Simulation summary

[LAK with a full core hole on r²SCAN geometries] amorphous In-Ga-Zn oxide (In:Ga:Zn = 4:1:1), O atom (of those within 4 Å) whose 1s level changes most at an O vacancy (charge +2) (remark: such values missed their lab check; a learned potential made the glass; some sites include a lasting rearrangement of the glass): shift of the onset of the O K-edge absorption (relative to the same atom without the defect, mean over the 3 sites where it's bonded to 2 In and 1 Ga) = -0.38 eV, shift of the onset of the O K-edge absorption (relative to the same atom without the defect, mean over the 3 sites where it's bonded to 2 In, 1 Ga and 1 Zn) = -0.43 eV, shift of the onset of the O K-edge absorption (relative to the same atom without the defect, mean over the 3 sites where it's bonded to 3 In) = -0.21 eV, shift of the centroid of the O K-edge absorption (relative to the same atom without the defect, mean over 16 sites) = -0.08 eV, shift of the centroid of the O K-edge absorption (relative to the same atom without the defect, lowest of 16 sites) = -0.40 eV, shift of the centroid of the O K-edge absorption (relative to the same atom without the defect, highest of 16 sites) = 0.73 eV
[ωB97M-V//ωB97X-D3(BJ)] gas-phase dissociation ZnEt⁺ → Zn⁺ + C2H5 (remark: not checked against measurements): dissociation energy at 0 K = 2.87 eV
[r²SCAN ΔSCF on r²SCAN+rVV10 geometries] a-Si3N4 with 4.3 NH2 sites and 4.3 NH sites per nm² of surface, O atom (in a molecule with no bond to the surface; bonded to H and C; donating an H bond to N) of intact adsorbed HCOOH, coverage 0.86 per nm² (remark: its lab check passed, but had no case like this; one small patch, and a learned potential made the glass; the surface is metastable, as it has a lower form): core-level O 1s binding energy (from the vacuum level of the adsorbate-free surface, calibrated to one measured line) = 537.07 eV
[optB88-vdW//rev-vdW-DF2] the reaction SiHI3* → SiHI2* + I* on Ni/Si-terminated NiSi(111) (remark: not checked against measurements): reaction energy (each species adsorbed separately) = -1.60 eV
[r²SCAN-D4/SMD//B3LYP-D4] cleavage of the Si–N bond by HF in water for the Si(OH)3-N(CH3)2 cluster model of SiCN, 3 further explicit waters, etchant at 1 mol/L, associative path (remark: this method missed its lab check): Gibbs energy of the reactant complex relative to the separated reactants (25 °C) = -27.5 kJ/mol, Gibbs energy of the first transition state relative to the separated reactants (Si-F forms, 25 °C) = -13.7 kJ/mol, Gibbs energy of the intermediate relative to the separated reactants (adduct, 25 °C) = -55.7 kJ/mol, Gibbs energy of the second transition state relative to the separated reactants (Si-N breaks and H transfer, 25 °C) = -40.4 kJ/mol, Gibbs energy of the product complex relative to the separated reactants (25 °C) = -85.3 kJ/mol
[r2SCAN meta-GGA] AlN (aluminium nitride), B substitutional on N, charge +4, B relaxed off the site, like an interstitial beside a vacancy: distance from B to Al (the 4th nearest Al among the neighbors of B and of its starting site) = 3.08 Å, stretching force constant between B and Al (the 4th nearest Al among the neighbors of B and of its starting site) = 0.0 eV/Å², distance from B to Al (the 5th nearest Al among the neighbors of B and of its starting site) = 4.08 Å, stretching force constant between B and Al (the 5th nearest Al among the neighbors of B and of its starting site) = 1.6 eV/Å²
[HSE06 hybrid DFT] interstitial O in amorphous In-Zn oxide (In:Zn = 5:1), at a site where it rests at charge 0 as a peroxide ion, with O bonded to Zn at 1.98 Å, Zn at 2.05 Å, In at 2.22 Å, and O bonded to Zn at 2.01 Å, In at 2.42 Å, In at 2.44 Å (remark: a learned potential made the glass; not checked against measurements, and a related check on crystals missed; a single hole may be bound too weakly; one site in one model; includes a lasting rearrangement of the glass): transition level below conduction band (-1/-2) = 0.93 eV, transition level above valence band (-1/-2) = 0.98 eV
[B2GP-PLYP-D3(BJ)//ωB97X-D3(BJ)] SeOCl + O⁻ channel of DEA to gaseous SeO2Cl (remark: not checked against measurements): thermochemical threshold energy at 0 K = 0.99 eV
[detailed balance with unit sticking on rev-vdW-DF2] CH3OH on the silicon-terminated (021) surface of C49-phase TiSi2 (lattice parameters a < c < b) (remark: this method missed its lab check on binding energies): log10 of the desorption rate constant in s⁻¹ (200 °C) = 11.1, log10 of the desorption rate constant in s⁻¹ (300 °C) = 11.8, log10 of the desorption rate constant in s⁻¹ (400 °C) = 12.3
[r2SCAN meta-GGA] Li_Ta substitutional defect in amorphous Ta50Si20N30, mean over sites (remark: a learned potential made the glass): Bader charge of Li = 0.86 e, Bader volume of Li = 3.2 Å³, magnetic moment of Li = 0.0 μB, distance from Li to its nearest atom = 2.07 Å
[r2SCAN meta-GGA] molybdenite (moly disulfide) (P63/mmc), defect pair of an O substitutional on S and a Mo vacancy, 2H polytype, at the measured lattice, charge -2, atom: S with 1 S at 2.04 Å and 2 Mo at 2.40 to 2.42 Å, 1.7 Å from the defect: Bader charge of S (ground state) = -0.25 e, change in the Bader charge of S (from the perfect crystal) = 0.38 e
[GGA-PBEsol] hydroxylated monoclinic HfO2(-111), with 2.3 terminal OH and 2.3 bridging OH per nm², band of the antisymmetric Hf-O stretch of O bonded to three Hf (mixed with the antisymmetric Hf-O stretch of O bonded to two Hf; skeletal bend at Hf bonded to seven O; one mode per cell) at the reacting site before the step (O)2HfCl2* + H2O → (O)2HfCl(OH)* + HCl (earlier: HfCl4 binds at O-H and loses Cl as HCl, then the grafted group loses Cl as HCl to another O-H), 1.3 nm² cell: mean length of the stretching bonds = 2.048 Å
[harmonic transition-state theory on optB88-vdW//rev-vdW-DF2] reaction Rh(acac)(cod)* → Rh(cyclo[CH2CH2CHCHCH2CHCHCH])(acac)* + H* on Rh(111) precovered with 10.2 H per nm², 1.57 nm² cell, acac: acetylacetonate, cod: 1,5-cyclooctadiene (remark: the same calculation in rev-vdW-DF2 missed its lab check on clean surfaces' barriers; may be too fast, as any rise to the separated fragments isn't counted): log10 of the forward rate constant in s⁻¹ (200 °C) = 3.2, log10 of the forward rate constant in s⁻¹ (300 °C) = 4.8, log10 of the forward rate constant in s⁻¹ (400 °C) = 6.0
[HSE06 hybrid DFT] zircon-type ZrSiO4, Y substitutional on Zr, in its lowest form at each charge (remark: the supercell may bias an open shell's anisotropy; not checked against measurements): slope of the formation energy with tensile biaxial strain in the (001) plane (charge +1, Fermi level at the valence band top) = -150 meV/%, slope of the formation energy with tensile strain under uniaxial stress along [100] (charge +1, Fermi level at the valence band top, minimum over orientations) = -77 meV/%, slope of the formation energy with tensile strain under uniaxial stress along [100] (charge +1, Fermi level at the valence band top, maximum over orientations) = -67 meV/%
[ωB97M-V without VV10//ωB97X-D3(BJ)] gaseous Ge(SMe)4, name: tetrakis(methanethiolato)germane (remark: not checked against measurements): mean static electronic polarizability = 24.9 Å³
[HSE06 on r²SCAN geometries] amorphous mixed oxide of indium, gallium and zinc in the atomic proportions 5:1:3, O atom (bonded to 2 In and 2 Zn at 1.93 to 2.24 Å), defect-free, quenched sample 3 (remark: such values missed their lab check; a learned potential made the glass): quadrupole coupling C_Q of ¹⁷O = -2.98 MHz
[PBEsol ΔSCF on HSE06 geometries] Al2O3 on (001)-oriented Ge, Al atom (bonded to 4 O at 1.70 to 1.87 Å; 1.9 Å into the amorphous Al2O3 from the interface) in a stack (remark: atoms' shifts narrowly missed their lab check; one small model of the interface; the frozen core made Al's shifts 12% off in test molecules): core-level Al 2p binding-energy shift (relative to the mean line inside the amorphous Al2O3) = 0.16 eV, initial-state part of the Al 2p shift (relative to the mean line inside the amorphous Al2O3) = 0.42 eV, final-state (screening) part of the Al 2p shift (relative to the mean line inside the amorphous Al2O3) = -0.26 eV
[HSE06 hybrid DFT] O vacancy with added Cl near the amorphous SiO2/amorphous InGaZnO4 interface (model 2), 1.2 Å into the amorphous InGaZnO4 from interface 1 (remark: one site in one model; shallow levels aren't counted): stable charge across the gap of amorphous InGaZnO4 = 1 e
[harmonic transition-state theory on RPBE//rev-vdW-DF2] elementary step CH3CH2OH* → CH3CHOH* + H* on Br-covered Mo(110) with 5.3 preadsorbed Br atoms per nm², 1.12 nm² cell (remark: the barrier may be too high, as the path starts above the reactants' lowest state; the layer rearranges into a higher form than its reference, and a lower one may exist; any barrier to entering the layer is left out): log10 of the reaction probability per collision from the gas (300 °C, if the layer doesn't block it) = -15.5
[r²SCAN+rVV10] vacuum-separated ZrO2 (001) slab containing 6 cation planes and constructed from the non-centrosymmetric orthorhombic structure (space group Pca2_1), polar axis c, with 1 × (O²⁻ added on the positive face and O²⁻ taken off on the negative face) per 27 Å² cell, faces named by its polarization as cut (remark: not checked against measurements; the film left that phase as it relaxed, and what it became depends on the search): mean cation Bader charge in cation layer 1 (counted from the polarization's positive face) = 2.58 e, mean cation Bader charge in cation layer 2 (counted from the polarization's positive face) = 2.67 e, mean cation Bader charge in cation layer 3 (counted from the polarization's positive face) = 2.67 e, mean cation Bader charge in cation layer 4 (counted from the polarization's positive face) = 2.67 e, mean cation Bader charge in cation layer 5 (counted from the polarization's positive face) = 2.67 e, mean cation Bader charge in cation layer 6 (counted from the polarization's positive face) = 2.60 e
[r2SCAN meta-GGA] D019 MoRh3 (P63/mmc): lattice constant a = 5.4617 Å, lattice constant c = 4.3365 Å [observed: a = 5.456, c = 4.35 Å (diffraction)]
[r2SCAN meta-GGA] ZnInGaO4 (IGZO) (R3m), Si substitutional on Ga, ordered model, charge +1: distance from Si to O (the 3 nearest O) = 1.72 Å, stretching force constant between Si and O (the 3 nearest O) = 11.6 eV/Å², distance from Si to O (the 4th nearest O) = 1.80 Å, stretching force constant between Si and O (the 4th nearest O) = 3.8 eV/Å², distance from Si to O (the 5th nearest O) = 1.84 Å, stretching force constant between Si and O (the 5th nearest O) = 2.5 eV/Å²
[one-shot HSE06 on r²SCAN+rVV10 orbitals and geometries] wurtzite GaN (10-10) slab model (space group P63mc, 6 cation layers, no substrate), 2×1 cell, with 1 NH3 taken up on each face per 33 Å² cell (remark: not checked against measurements; sensitive to the arrangement of H; the k-mesh can miss a band edge): electron affinity (from the bulk band edge, mean of both faces) = 2.79 eV
[r²SCAN+rVV10] EtCOOH adsorbed on W(110), with half a layer of O in threefold hollows (2×1), coverage 0.88 per nm², intact: shortest bond from adsorbate O to surface W = 2.19 Å, shortest hydrogen bond (O-H···O, from the adsorbate's H to the acceptor) = 1.54 Å, largest change in C-O bond length on adsorption = -0.066 Å, largest change in O-H bond length on adsorption = 0.057 Å, largest change in C-C bond length on adsorption = 0.021 Å
[r²SCAN-D4/SMD//B3LYP-D4] the aqueous reaction H3PO4 + SiF2(OH)2 → H2O + SiF2(OH)(OP(O)(OH)2), undissociated molecules at 1 mol/L in pure water, no explicit solvent (remark: checked against only a few measurements): Gibbs energy of reaction at 25 °C = 22.2 kJ/mol
[PBEsol on HSE06 geometries] bixbyite diindium trioxide (Ia-3), defect pair of a Mg substitutional on In and an O vacancy, charge +2, spin 1/2, on the In site with 6 O at a mean 2.19 Å, about C1 symmetry, nucleus: O with 1 Mg at 2.03 Å and 3 In at 2.19 to 2.36 Å, 2.44 Å from the atom with the most spin: isotropic ¹⁷O hyperfine coupling a = -26.6 MHz, axial ¹⁷O hyperfine coupling b (A∥ = a + 2b) = -48.1 MHz, quadrupole coupling eQVzz/h of ¹⁷O = -4.55 MHz, net spin on the atom (in its Voronoi cell) = 0.313 electrons
[r²SCAN+rVV10] (101) face of α-cristobalite (SiO2) bearing 4.9 single silanols (≡Si–OH) per square nanometre, reaction O-InMe2* + H → O-InMe(CH2)* + H2 (hydrogen abstraction by a radical; following O-H* + InMe3 → O-InMe2* + CH4; the grafted In is bonded to one O and one OH of the surface), 1.63 nm² cell (remark: charges from the smooth valence density): Bader charge of the reacting C atom at the transition state = -0.44 e
[r2SCAN meta-GGA] amorphous mixed oxide of indium, gallium and zinc in the atomic proportions 1:3:6, Zn atom (bonded to 3 O; to 4 O without the defect; 2.36 Å from the defect) at an O vacancy holding one H (charge -1; as H on metal; the missing O was bonded to 1 In, 1 Ga and 1 Zn; nearest metals Ga at 2.1 Å, Zn at 2.3 Å, Zn at 3.1 Å, In at 3.4 Å and Zn at 3.5 Å) (remark: not checked against measurements; a learned potential made the glass; it may ionize in a larger cell; metals trap two of the electrons, and in HSE06 such forms are almost never as stable as charge +1; without the cell's charged background, about 0.2 eV higher per unit of positive charge; with the core hole its sign may differ): initial-state Zn 1s binding-energy shift (relative to its element's mean in the defect-free film) = 0.77 eV, initial-state Zn 1s binding-energy shift (relative to the same atom without the defect) = 0.67 eV
[RPA+rSE@PBEsol//r²SCAN+rVV10] AlCl3 adsorbed on fluorinated wurtzite ZnO(10-10), with 11.9 F per nm², coverage 0.75 per nm², intact (remark: not checked against measurements; counts from the monomer, though the vapour can be largely dimers; the surface is metastable, as it has a lower form; at best metastable, as a reacted form is lower in r2SCAN+rVV10; a bond of the surface opens): adsorption energy (negative if bound) = -2.22 eV
[GGA-PBEsol] La-substituted wurtzite Al0.75Sc0.25N (8.33% cation-site substitution), (0001) film at -1% biaxial strain, one quasi-random Al32Sc12La4N48 cell, single domain (remark: the same calculation in r2SCAN+rVV10 missed its lab check): piezoelectric constant d33,f of a clamped film (along its normal) = 9.91 pm/V
[scalar-relativistic CCSD(T)] free pair of neutral carbon and osmium atoms, lowest electronic state found, classical scattering by the repulsive part of the potential, by centre-of-mass energy (remark: not checked against measurements; less sure, as one determinant describes the pair poorly): momentum-transfer cross section (at 300 eV) = 1.59 Å², momentum-transfer cross section (at 1000 eV) = 0.800 Å², momentum-transfer cross section (at 3000 eV) = 0.376 Å²
[HSE06 on r²SCAN+rVV10 geometries] hexagonal AlN (layered, basal planes fixed flat) with site occupancies of 2.08% Be (cation) and 2.08% O (anion), stress-free, one quasi-random Al47BeN47O cell (remark: not checked against measurements): highest filled level relative to the wurtzite phase's (aligned at the anions) = 1.17 eV, lowest empty level relative to the wurtzite phase's (aligned at the anions) = 0.33 eV